Crystal, Symmetry, Case, Theory, Remark, Result, lab value
BiTh3Te2, P4/mmm, -, "the Boltzmann equation for a metal (on r²SCAN's electron-phonon coupling, with PBEsol's spin-orbit correction)", -, "electron MFP at 300 K (r²SCAN, incl. SOC correction if any) 9.8 nm; intrinsic (phonon-limited) resistivity ρ_e-ph at T = 300 K (r²SCAN plus SOC correction, if any) 27.35 μΩ·cm; r2SCAN resistivity of a square wire of width 8 nm at 300 K, including any spin-orbit correction 37.4 μΩ·cm; Drude relaxation time at 300 K (r2SCAN, with any spin-orbit correction) 14.3 fs; ratio of worst-direction to best-direction resistivity in r2SCAN, after any SOC correction 1.31; r2SCAN electron-phonon resistivity at 300 K in the lowest-resistivity direction, including any SOC correction 25.17 μΩ·cm", -
Ti2VO4, C2/m, temperature: 300, Boltzmann equation in r²SCAN+U, without scattering by spins, average lattice thermal conductivity at 300 K from the Boltzmann transport equation with r2SCAN+U 18.98 W/(m K); lowest directional κ_L at 300 K (r²SCAN+U) 13.92 W/(m K); r2SCAN+U anisotropy ratio (max/min) of the lattice thermal conductivity at 300 K 1.59, -
Cd2SnSiP4, I-4, -, r2SCAN meta-GGA, -, average volume per atom 23 Å³ per atom, -
Li8CeO6, R-3, "wavelength: 210, thickness: 2000, diameter: 80, bias: 5, gap: HSE06, bands: semilocal", AMSET (on r²SCAN's bands), -, electron mobility in the photodiode 0.0 cm²/(V s); μ_h (photodiode) 3.4 cm²/(V s), -
Rb4BaF5, I4/m, -, r2SCAN meta-GGA, -, bulk modulus B_0 12 GPa, -
CuAs2O6, C2/m, -, r²SCAN+U, -, magnetic moment per atom 0.0 μ_B/atom, -
SrV3O7, Pmmn, -, derived from displacements and Berry phases for the dielectric response (r²SCAN+U), -, lowest polar phonon frequency 97 1/cm, -
Sr4Nb2O9, P63/m, -, r²SCANh, -, calculated minimum vertical gap between the valence and conduction bands 5.34 eV; D_calc 4.83 g/cm^3; ΔE vs. competing phases -6 meV per atom, -
CaF2, Pnma, -, "perturbation theory for the Raman spectrum (r²SCAN, on rev-vdW-DF2's modes)", -, strongest-peak-to-total Raman area ratio A_peak/A_total 17 %, -
scheelite-type ZrSiO4, -, -, HSE06 hybrid DFT, -, calculated minimum vertical gap between the valence and conduction bands 6.08 eV, -
chalcopyrite CuAlTe2, -, -, Boltzmann equation in r²SCAN, -, "r2SCAN BTE coherent share of κ_lat at 300 K 1.13 %; κ_ph anisotropy ratio (max/min, 300 K, r2SCAN-BTE) 1.01; minimum over directions of the lattice thermal conductivity κ_l at 300 K from r2SCAN Boltzmann transport 9.70 W/(m K); mean relative phonon linewidth at 300 K (BTE, r2SCAN) 1.03 %; average lattice thermal conductivity at 300 K (r2SCAN) 9.77 W/(m K)", thermal conductivity = 0.0325 W/(cm K) (chalcopyrite)
TbCuTe2, P3m1, -, r²SCANh, -, D_calc 7.00 g/cm^3; ΔE vs. competing phases 19 meV per atom, -
CuInGeSe4, I-4, -, r²SCAN+rVV10, -, D_calc 5.35 g/cm^3; ΔE vs. competing phases -4 meV per atom; cohesion energy 3.54 eV per atom, -
Hg3BeTe4, P-43m, -, phonons at Γ and the response to a field (r²SCAN+rVV10), -, ε_s (AMSET input) 18.8; ħω_po 12 meV, -
La2C2Se, C2/c, -, Boltzmann equation in r²SCAN, "without scattering by electrons; metallic, and in good metals electrons carry most of the heat; the lattice part leaves out scattering by electrons, so may be too high", "κ_ph anisotropy ratio (max/min, 300 K, r2SCAN-BTE) 1.21; minimum over directions of the lattice thermal conductivity κ_l at 300 K from r2SCAN Boltzmann transport 3.10 W/(m K); average lattice thermal conductivity at 300 K (r2SCAN) 3.45 W/(m K)", -
Zr4NiZn, P4/mcc, -, r2SCAN meta-GGA, -, calculated band gap E_g 0.0 eV, -
Pb5Bi2Te8, P-3m1, -, r²SCAN+rVV10, -, formation energy -0.4 eV per atom, -
FeNi7, Fm-3m, -, r2SCAN meta-GGA, -, average volume per atom 11 Å³ per atom, -
β-Ga2O3, -, -, r2SCAN meta-GGA, -, calculated minimum vertical gap between the valence and conduction bands 3.05 eV, "smallest direct gap = 4.9 eV (β, ARPES)"
Ca4HfN4, P-1, (100) surface, r2SCAN meta-GGA, -, surface energy γ 1.2 J/m2, -
(0001) SrAl2Sb2O7 surface, R32, -, r²SCAN+rVV10, -, surface energy γ 0.9 J/m2, -
MgHgZn2Se4, I-42m, -, r²SCAN+rVV10, -, G 21 GPa; elastic modulus 55 GPa, -
Li2MgGeTe4, I-4, -, HSEsol, without LO-TO splitting, ω_max(Γ) 342 1/cm, -
A15 Nb3Sn, -, -, r2SCAN meta-GGA, -, average volume per atom 19 Å³ per atom, volume = 18.42 Å³/atom (diffraction)